Simulation summary

Ag2ZnGa2 (P-3m1) | optB88-vdW | DOS within ~0.2 eV of E<sub>F</sub> 0.214 states/eV per atom
Hf<sub>2</sub>AlSi<sub>2</sub> (Immm), -1.6% biaxial strain in the (010) plane | SG4 | atomic volume 16.2 Å3/atom
beta-Ga<sub>2</sub>O<sub>3</sub>, -4.5% biaxial strain in the (001) plane | GGA-PBEsol | atomic volume 10.0 Å3/atom [observed: unstrained Ga2O3 (C2/m): volume 10.44 Å³/atom (273 K, diffraction)]
Ga<sub>4</sub>CO<sub>4</sub> (I-4) | GGA-PBEsol | formation energy per atom -1.34 eV atom⁻¹
ZnPbHg2SeTe3 (Pmm2), on the lattice of ZnCdHg2SeTe3 | r²SCAN (remark: without LO-TO splitting) | ω<sub>max</sub>(Γ) 199 1/cm
VGaCo<sub>2</sub> (P4/mmm) | GGA-PBEsol | DOS within ~0.2 eV of E<sub>F</sub> 0.898 states/eV per atom | average electron speed at the Fermi level 1.906 10⁵ m/s | DOS spin polarization near E<sub>F</sub> 65.06 % | G<sub>Hill</sub> 81.47 GPa | isotropic Young's modulus in the Voigt–Reuss–Hill (VRH) scheme 217.2 GPa | C<sub>11</sub> 351.2 GPa
ZrOTe (P4/nmm) | GGA-PBEsol | G<sub>Hill</sub> 35.47 GPa | isotropic Young's modulus in the Voigt–Reuss–Hill (VRH) scheme 86.45 GPa | C<sub>11</sub> 210.5 GPa | C<sub>12</sub> 62.18 GPa | C<sub>13</sub> 11.87 GPa
AgPSe (Pnma) | PET-OMAD-S (machine-learned potential) | G<sub>Hill</sub> 16.66 GPa | isotropic Young's modulus in the Voigt–Reuss–Hill (VRH) scheme 45.58 GPa | Poisson's ratio (Voigt–Reuss–Hill average) 0.368 | longitudinal sound velocity v<sub>l</sub> (polycrystalline) 3.820 km/s | transverse acoustic velocity v<sub>T</sub> in polycrystalline form 1.744 km/s | elastic Debye temperature θ<sub>D</sub> 208.8 K
CaAl2S4 (Cccm) | r²SCAN | lowest q = 0 optical phonon frequency ν<sub>opt</sub> (minus sign if imaginary) 69.58 1/cm | Tr(κ<sub>L</sub>)/3 at 300 K 3.500 W/(m K) | average κ<sub>L</sub> at 300 K (isotopically pure) 3.528 W/(m K)
KMgPCl<sub>6</sub> (P312), +1.2% biaxial strain in the (10-10) plane | HSE06 | computed minimum direct band gap 4.128 eV
Zn<sub>3</sub>TeS<sub>2</sub> (I2<sub>1</sub>2<sub>1</sub>2<sub>1</sub>) | GGA-PBEsol (remark: doubtful) | low-frequency dielectric constant 18.4
GeSi5 (I-4m2) | GW (G0W0 from HSE06) | computed VBM–CBM gap 1.23 eV
InAl<sub>5</sub>As<sub>3</sub>P<sub>3</sub> (P3m1) | WC | hole effective mass (harmonic mean over directions) 0.270 m_e
YScAlN<sub>3</sub> (P3m1) | LDA (remark: doubtful: the gap is so narrow that the bands may be inverted) | hole effective mass (harmonic mean over directions) 0.414 m_e
ordered Ga<sub>0.2</sub>Al<sub>0.8</sub>Sb (I-4m2) | HLE16 | hole effective mass (harmonic mean over directions) 0.190 m_e
Nb<sub>6</sub>Cr (C2/m), +1% uniaxial strain along [100] | BEEF-vdW | DOS within ~0.2 eV of E<sub>F</sub> 1.347 states/eV per atom | energy difference ΔE with respect to the unstrained lattice 0.496 meV per atom | axial stress under uniaxial loading (tensile positive) 0.974 GPa
MgSeO<sub>4</sub> (I-4) | HISS (remark: without LO-TO splitting) | ω<sub>max</sub>(Γ) 1005 1/cm
HfIrCu (Cmcm) | GGA-PBEsol (remark: without LO-TO splitting) | ω<sub>max</sub>(Γ) 241 1/cm
Mg<sub>3</sub>PBr<sub>3</sub> (Pm) | vdW-DF2 | elastic Debye temperature θ<sub>D</sub> 201.8 K
KSnSb (R3m) | mBEEF | formation energy per atom -0.40 eV atom⁻¹
Ta<sub>5</sub>Pt (C2/m), +0.75% biaxial strain in the (100) plane | optB88-vdW | DOS within ~0.2 eV of E<sub>F</sub> 0.689 states/eV per atom | energy difference ΔE with respect to the unstrained lattice 1.882 meV per atom | avg. in-plane stress (+ = tension) 2.028 GPa
BaCaMg (I4mm), -1% biaxial strain in the (110) plane | HSE06 | computed VBM–CBM gap 0.00 eV
Ca<sub>3</sub>ZnO<sub>4</sub> (Cmmm), -1.6% uniaxial strain along [001] | r²SCAN | energy difference ΔE with respect to the unstrained lattice 1.548 meV per atom | axial stress under uniaxial loading (tensile positive) -2.508 GPa
Sr<sub>3</sub>PdAs<sub>4</sub> (Immm), +1.2% biaxial strain in the (001) plane | r²SCAN (remark: without LO-TO splitting) | ω<sub>max</sub>(Γ) 228 1/cm